tetragonal Ca<sub>3</sub>Zn<sub>2</sub>Ga intermetallic [P4/mmm, tetragonal]
functional: GGA-PBEsol
electronic DOS in a window of about ±0.2 eV centered on the Fermi energy: 0.524 states/eV per atom
Hill-averaged shear modulus G<sub>H</sub>: 26.83 GPa
isotropic Young's modulus in the Voigt–Reuss–Hill (VRH) scheme: 65.46 GPa
C<sub>11</sub>: 57.80 GPa
C<sub>12</sub>: 31.70 GPa
C<sub>13</sub>: 26.77 GPa

3R-TaS2 [R3m], +2% biaxial strain in the (0001) plane, other dimensions held
functional: optB88-vdW
electronic DOS in a window of about ±0.2 eV centered on the Fermi energy: 0.876 states/eV per atom
average band velocity magnitude at E<sub>F</sub>: 2.285 10⁵ m/s
E<sub>strain</sub>: 11.87 meV/atom
average of the two in-plane principal stresses (tension taken as positive): 4.815 GPa

tetragonal indium phosphide (InP) [I4/m, tetragonal]
functional: SOGGA
electronic DOS in a window of about ±0.2 eV centered on the Fermi energy: 0.383 states/eV per atom

tetragonal Rh<sub>2</sub>NiIn<sub>4</sub> intermetallic [I4/mmm, tetragonal]
functional: HISS
electronic DOS in a window of about ±0.2 eV centered on the Fermi energy: 0.317 states/eV per atom

hexagonal Ti<sub>4</sub>AuSiC<sub>2</sub> [P-6m2, hexagonal]
functional: HISS
electronic DOS in a window of about ±0.2 eV centered on the Fermi energy: 0.308 states/eV per atom

tetragonal TaMoVCrC<sub>2</sub> [P4mm, tetragonal], uniaxially strained by +2% along [110]
functional: HSE
electronic DOS in a window of about ±0.2 eV centered on the Fermi energy: 0.423 states/eV per atom
E<sub>strain</sub>: 8.127 meV/atom
σ<sub>uniaxial</sub> (tensile > 0): 10.97 GPa

rhombohedral YPdAg<sub>4</sub> intermetallic [R3m, rhombohedral]
functional: LDA (VWN)
electronic DOS in a window of about ±0.2 eV centered on the Fermi energy: 0.540 states/eV per atom

tetragonal Nb<sub>4</sub>W intermetallic [I4/m, tetragonal], biaxial ε<sub>∥</sub> = +1.5%, (001) plane
functional: GGA-PBEsol
electronic DOS in a window of about ±0.2 eV centered on the Fermi energy: 1.123 states/eV per atom
E<sub>strain</sub>: 5.332 meV/atom
average of the two in-plane principal stresses (tension taken as positive): 3.221 GPa

hexagonal CaSc<sub>3</sub> intermetallic [P-6m2, hexagonal]
functional: HSE
electronic DOS in a window of about ±0.2 eV centered on the Fermi energy: 1.026 states/eV per atom
average band velocity magnitude at E<sub>F</sub>: 1.976 10⁵ m/s

monoclinic Au<sub>4</sub>SnSiBi<sub>4</sub> [Pm, monoclinic], biaxial ε<sub>∥</sub> = +0.75%, (001) plane
functional: DFT-LDA
electronic DOS in a window of about ±0.2 eV centered on the Fermi energy: 0.476 states/eV per atom

anti-CdI2-type dititanium oxide [P-3m1, trigonal], uniaxially strained by -1% along [1-100]
functional: OFR2
electronic DOS in a window of about ±0.2 eV centered on the Fermi energy: 0.342 states/eV per atom
average band velocity magnitude at E<sub>F</sub>: 4.067 10⁵ m/s
E<sub>strain</sub>: 1.178 meV/atom
σ<sub>uniaxial</sub> (tensile > 0): -2.974 GPa

cubic hafnium niobium carbide Hf<sub>3</sub>NbC<sub>4</sub> [Pm-3m, cubic]
functional: GGA-PBEsol
electronic DOS in a window of about ±0.2 eV centered on the Fermi energy: 0.204 states/eV per atom
Hill-averaged shear modulus G<sub>H</sub>: 199.7 GPa
isotropic Young's modulus in the Voigt–Reuss–Hill (VRH) scheme: 479.8 GPa
C<sub>11</sub>: 571.4 GPa
C<sub>12</sub>: 115.6 GPa
C<sub>44</sub>: 182.8 GPa

tetragonal CrZnAl<sub>2</sub> intermetallic [I-4m2, tetragonal], lattice fixed to that of WZnAl<sub>2</sub>
functional: optPBE-vdW
electronic DOS in a window of about ±0.2 eV centered on the Fermi energy: 0.759 states/eV per atom
average band velocity magnitude at E<sub>F</sub>: 2.958 10⁵ m/s
spin polarisation near the Fermi level: 2.36 %
largest local spin magnetic moment μ<sub>spin</sub>: 1.863 Bohr magnetons

BaEu4Cd [P4/mmm]
functional: GGA-PBEsol
electronic DOS in a window of about ±0.2 eV centered on the Fermi energy: 1.570 states/eV per atom
spin polarisation near the Fermi level: 50.66 %
Hill-averaged shear modulus G<sub>H</sub>: 11.58 GPa
isotropic Young's modulus in the Voigt–Reuss–Hill (VRH) scheme: 28.49 GPa
C<sub>11</sub>: 33.27 GPa
C<sub>12</sub>: 6.53 GPa

hafnium lead carbide MAX phase
functional: r2SCAN+SOC
electronic DOS in a window of about ±0.2 eV centered on the Fermi energy: 0.360 states/eV per atom

L21 Co<sub>2</sub>FeAl
functional: PBEsol+SOC
electronic DOS in a window of about ±0.2 eV centered on the Fermi energy: 0.305 states/eV per atom
largest local spin magnetic moment μ<sub>spin</sub>: 2.703 Bohr magnetons
magnitude of the largest atomic orbital magnetic moment: 0.051 Bohr magnetons
experiment: CoFe0.5Al0.5 (Pm-3m): ordered moment 2.68 μB (film, 10 nm, for Fe, 300 K, XMCD sum rules)